First-principles data

| crystal | symmetry | case | functional | formation energy [eV per atom] | expt. |
|---|---|---|---|---|---|
| AgO12Pd7 | P2/m, monoclinic | - | DFT-r2SCAN | -0.48 | - |
| Hf11N24Sc12W | P-3m1, trigonal | - | DFT-r2SCAN | -2.03 | - |
| Mo3NbO11 | R3m, rhombohedral | - | DFT-r2SCAN | -2.25 | - |
| Co8CrMn7S16 | P-4, tetragonal | - | DFT-r2SCAN | -0.78 | - |
| NaTiTa2N4 | R-3m | - | DFT-r2SCAN | -1.30 | - |
| LaZnAsO | R-3m | - | DFT-r2SCAN | -2.07 | - |
| Ga3LiN2O2 | Pmc2_1, orthorhombic | - | DFT-HSE06 | -1.33 | - |
| Bi2InLuS6 | Pmn2_1, orthorhombic | - | r2SCAN+rVV10 | -0.99 | - |
| Sb4Zr5 | P6_3/mcm, hexagonal | - | DFT-PBEsol | -0.77 | - |
| AlNPr3 | Pm-3m, cubic | - | r2SCAN+rVV10 | -0.87 | - |
| CaO2Y | R-3m, rhombohedral | - | DFT-r2SCAN | -3.12 | - |
| Ag5As12InO48Pb3Zn8 | C2, monoclinic | - | DFT-r2SCAN | -1.29 | - |
| Sm4(HO2)(SeO4)4(OH)3·4H2O | P1, triclinic | - | r2SCAN+rVV10 | -1.60 | - |
| Na2Ta7Nb2C9 | I4/mmm | - | revTPSS | -0.56 | - |
| Bi3Ga4S4 | P312 | - | rev-vdW-DF2 | -0.44 | - |
| Mg7Ru2O9 | P-31m | - | DFT-r2SCAN | -2.32 | - |
| As4Ge3Os3 | Im-3m, cubic | - | r2SCAN+rVV10 | -0.04 | - |
| Al7Ti3 | C2/m, monoclinic | - | DFT-PBEsol | -0.40 | - |
| CsGa5Se9Te3Zn4 | P1, triclinic | - | r2SCAN+rVV10 | -0.78 | - |
| Ga2LiTe4 | R-3m, rhombohedral | spin polarisation off | r2SCAN+rVV10 | -0.45 | - |
| VW | Cmmm, orthorhombic | - | DFT-r2SCAN | -0.08 | - |
| NiPZn | F-43m, cubic | - | DFT-r2SCAN | -0.30 | - |
| Cu2LiNb | I-4, tetragonal | - | DFT-r2SCAN | 0.13 | - |
| AsBi3Sr8Te2 | C2, monoclinic | - | r2SCAN+rVV10 | -1.44 | - |
| ordered Mg0.7Zn0.3O | Cmmm, orthorhombic | - | DFT-HSE06 | -2.39 | - |
| Lu2Mg3O6 | R3m | - | DFT-r2SCAN | -3.20 | - |
| tellurium (Te) | R-3m, rhombohedral | spin polarisation off | r2SCAN+rVV10 | 0.07 | Te (amorphous): formation enthalpy = 2.7 kcal/mol (298 K, relative to crystalline Te) |
| In2N3Ti4 | R-3m, rhombohedral | - | DFT (LDA) | -1.53 | - |
| Tl15Sr16AuBr32Cl16 | Cmm2 | - | r2SCAN+rVV10 | -1.93 | - |
| Sc5Si3 | P6_3/mcm, hexagonal | - | DFT-r2SCAN | -0.81 | formation enthalpy = -719.1 kJ/mol, or -0.9316 eV/atom (solute-solvent drop calorimetry at 1473 K) |
| As6CoPd2 | Pbca, orthorhombic | - | DFT-r2SCAN | -0.28 | - |
| PdRhSi | F-43m, cubic | - | DFT-r2SCAN | -0.76 | - |